When Cs2Ge2Se5 (space group C2/c) is calculated with hybrid DFT (HSE06), the computed direct gap E_g^dir is 2.72 eV.
When NbTc2Ge (space group Fm-3m) is calculated with DFT (r2SCAN), the r2SCAN electron-phonon resistivity at room temperature in the lowest-resistivity direction is 13.23 μΩ·cm, the resistivity ratio of the least conductive to the most conductive direction at the r2SCAN level is 1, the ρ_ph(77 K) from Ziman's formula with r2SCAN is 1.67 μΩ·cm, the phonon-limited temperature coefficient of resistivity α (r2SCAN, 300 K) is 0.373 % per K, the Drude mean free time of electrons at room temperature from the r2SCAN functional is 19.8 fs and the plasma energy ħω_p (r2SCAN) is 4.32 eV.
We ran DFT (r2SCAN) on K2TaSbO6 (space group #166) and found that its E_form is -2.33 eV/atom.
When LaCuH3 (space group #221) is calculated with DFT (r2SCAN), the average volume per atom is 10.5 Å³ per atom.
When Ca3Y(BO3)3 (space group #8) is calculated with DFT (r2SCAN), the E_form is -3.17 eV/atom.
When Nb7B6C3 (space group #65) is calculated with PBEsol, Reuss's bound at 300 K, the B_R (300 K, PBEsol) is 288.6 GPa.
We ran DFT (r2SCAN) on β-Be(OH)2 and found that its E_form is -1.83 eV/atom. Experimentally, it has a formation enthalpy of -904 kJ/mol (298 K).
We ran r²SCAN+rVV10 on InSb2S4I (space group #12) and found that its hole effective mass in the heaviest direction is 3.16 m_0, its VB1–VB2 splitting at the VBM is 0.07 eV, its smallest vertical gap to the next band up among states near the conduction band edge is 0.27 eV, its minimum VB1–VB2 splitting over states near the VBM is 0.00 eV and its hole effective mass averaged in the layer plane is 1.41 m_0.
When delafossite CuGaO2 (space group R-3m) is calculated with DFT (r2SCAN), the average volume per atom is 10.9 Å³ per atom. As measured, CuGaO2 (R-3m) has a volume of 11.32 Å³/atom (diffraction).
We ran DFT (r2SCAN) on LaGaSi (space group #187) and found that its E_form is -0.80 eV/atom.
When Pb3BiCuSnTe6 (space group #173) is calculated with DFT (PBEsol), the crystallographic density D_x is 7.61 g/cm³.
When Rb2Te2 (space group #55) is calculated with r²SCAN+rVV10, the crystallographic density D_x is 4.58 g/cm³, the signed distance to the hull of all other phases (positive above) is -26 meV atom⁻¹ and the cohesive energy is 2.70 eV/atom.
When SbAsO4 (space group #14) is calculated with DFT (r2SCAN), the E_form is -1.32 eV/atom.
We ran DFT (PBEsol) on SnP (space group #51) and found that its average volume per atom is 26.1 Å³ per atom.
We ran hybrid DFT (HSE06) on XeCl2 (space group P2/c) and found that its computed E_gap is 4.11 eV.
When BaHBO2 (space group P21/c) is calculated with DFT (r2SCAN), the ε_∞ is 3.04, the lowest optical phonon frequency at Γ is 43 cm^-1 and the highest phonon frequency at Γ with the non-analytical term correction is 2230 cm^-1.
We ran DFT (r2SCAN) on AlBr3 (space group #12) (window: 120 400) and found that its position of the strongest Raman peak between 120 and 400 cm⁻¹ is 184 cm^-1, its dS/dΩ of the strongest Raman line within 120–400 cm⁻¹ is 251.7 10⁻⁹ per cm and steradian, its combined scattering efficiency of all Raman peaks from 120 to 400 cm⁻¹ (longitudinal optical phonons omitted) is 265.3 10⁻⁹ per cm and steradian, its integrated intensity of the strongest Raman peak between 120 and 400 cm⁻¹ relative to the whole spectrum is 76 % and its highest Γ-point phonon frequency without LO–TO splitting is 376 cm^-1.
We ran r²SCAN+rVV10 on PrPd2In (space group #194) and found that its charge-current spin polarization P_j (majority spin positive) is 0.0 %, its square root of the Fermi-surface average of v_F² is 6.01 10⁵ m/s, its lowest plasma frequency ω_p along any direction is 3.85 eV, its ρλ is 13.7 10⁻¹⁶ Ω m², its minimum ρλ over the transport axes is 11.9 10⁻¹⁶ Ω m² and its product of bulk resistivity and mean free path along the least favourable axis is 19.7 10⁻¹⁶ Ω m².
When Ba2In13BiTe2 (space group #63) is calculated with DFT (r2SCAN), the magnetic moment is 0.00 μ_B/atom.
We ran DFT (r2SCAN) on Li5GaSn2 (space group I-42d) and found that its magnetic moment is 0.00 μ_B/atom.
When CsNaPdSb2 (space group #63) is calculated with r²SCAN+rVV10, the average volume per atom is 31.4 Å³ per atom.
We ran DFT (r2SCAN) on Cu2CdGeO4 (space group #21) (element: Cu) and found that its lowest phonon frequency ω_min across Γ (acoustic modes excluded) and the cell-doubling q-points from r2SCAN is 22 cm^-1.
We ran r²SCAN, of the electrons alone, at long wavelengths on LiAgBr2 (space group #31) and found that its refractive index (RI) is 1.806 and its refractive index anisotropy (Δn) is 0.010.
When ScOCl (space group Pmmn) is calculated with DFT (r2SCAN), the highest Γ-point phonon frequency without LO–TO splitting is 585 cm^-1, the position of the strongest Raman peak between 120 and 400 cm⁻¹ is 200 cm^-1, the dS/dΩ of the strongest Raman line within 120–400 cm⁻¹ is 141.7 10⁻⁹ per cm and steradian, the combined scattering efficiency of all Raman peaks from 120 to 400 cm⁻¹ (longitudinal optical phonons omitted) is 298.5 10⁻⁹ per cm and steradian and the integrated intensity of the strongest Raman peak between 120 and 400 cm⁻¹ relative to the whole spectrum is 31 %.
When CaIn2 (space group #194) is calculated with DFT (r2SCAN), the planar-surface α_s is 41 %, the plasmonic figure of merit −ε′/ε″ at 555 nm is 0.00, the reflectance R at λ = 555 nm is 69 %, the daylight transmittance at a film thickness of 10 nm is 10 % and the ΔR between polarizations at 555 nm is 9 points.
When Rb2MgTiO4 (space group Cc) is calculated with DFT (r2SCAN), the E_form is -2.68 eV/atom.
We ran r²SCAN+rVV10 on NdIrPt2Be2 (space group Cmmm) and found that its crystallographic density D_x is 13.78 g/cm³, its signed distance to the hull of all other phases (positive above) is -24 meV atom⁻¹ and its total density of states (TDOS) at E_F is 0.33 per eV per atom.
We ran DFT (r2SCAN) on Hf2PS2 (space group P-3m1) and found that its magnetic moment is 0.00 μ_B/atom.
When α-MoTe2 is calculated with hybrid DFT (HSE06), the computed E_gap is 1.22 eV. Experimentally, MoTe2 (P63/mmc) has a band gap of 0.94 eV (room-temperature photoluminescence).
When LaInOI2 (space group #129) is calculated with DFT (r2SCAN) (remark: or more), the largest principal value of the conduction-band effective mass tensor is 50 m_0 and the hole effective mass in the heaviest direction is 50 m_0.
When SnGeF4 (space group #4) is calculated with hybrid DFT (HSE06), the computed E_gap is 4.77 eV.
We ran DFT (r2SCAN) on SrMg4Sb (space group Cmcm) and found that its intrinsic resistivity at 300 K is 18.4 μΩ·cm.